We ran GGA-PBEsol on Ba3HfO9Ti2 [P-3m1] (remark: doubtful) and found that its hole mass (harmonic mean over directions) is 1.185 m_e.
We ran MACE-MPA-0 (machine-learned potential) on AsAuKRb [P21/m] ((010) biaxial strain, ε = -1.5%) and found that its energy relative to the unstrained cell is 1.967 meV/atom and its mean in-plane stress, positive in tension is -0.666 GPa.
We ran GGA-PBEsol on Au3Li [Fmmm] (remark: doubtful: it relaxed to a cell whose proportions differ from the given one's by over 8%) and found that its volume is 16.0 Å³ per atom. In the lab, Au3Li (Pm-3m) shows a volume of 15.68 Å³/atom (diffraction).
When Pb2Se4SnZn [P2/m] is calculated with MACE-MPA-0 (machine-learned potential), the lowest optical phonon at the zone centre (negative if imaginary) is -62.24 cm⁻¹.
We ran DFT-LDA on H2K2Se [C2/c] and found that its lowest optical phonon at the zone centre (negative if imaginary) is -101.4 cm⁻¹.
When Ba2FeO3 [Immm] is calculated with GGA-PBEsol, the formation energy is -2.19 eV per atom.
When AlAs2In3Sb2 [R3m] ((0001) biaxial strain, ε = -2.4%) is calculated with GGA-PBEsol (remark: without LO-TO splitting), the highest zone-center phonon is 340 cm⁻¹.
When Zn2Sn2AsBi2Sb [P1] is calculated with r²SCAN, the density is 6.516 g/cm³, the mean distance to the nearest neighbour is 2.600 Å, the lattice constant a is 6.293 Å, the lattice constant b is 6.310 Å, the lattice constant c is 7.707 Å and the mean distance from Sb to its 4 nearest neighbours is 2.735 Å.
We ran GGA-PBEsol on CdGaInO6Si [R3] and found that its formation energy is -1.91 eV per atom.
We ran RPA@r²SCAN on Au2NiSr [R3m] and found that its formation energy is -0.32 eV per atom.
When HfNbSi4W2 [Pmm2] is calculated with SCAN (remark: doubtful: it includes the strain energy of another functional's geometry), the formation energy is -0.14 eV per atom.
When P8SeS3 [Cm] is calculated with r²SCAN+D3(BJ), the volume is 19.9 Å³ per atom.
When CHf2N2Zr [P3m1] is calculated with r²SCAN, the volume is 12.1 Å³ per atom.
We ran r²SCAN on MgSn2S2Se [Immm] and found that its formation energy is -0.75 eV per atom.
When In2NNi6 [Fm-3m] is calculated with GGA-PBEsol (remark: without LO-TO splitting), the highest zone-center phonon is 571 cm⁻¹.
We ran vdW-DF-cx on NbRuMo4 [Cmm2] and found that its magnetic moment is 0.06 μB per atom.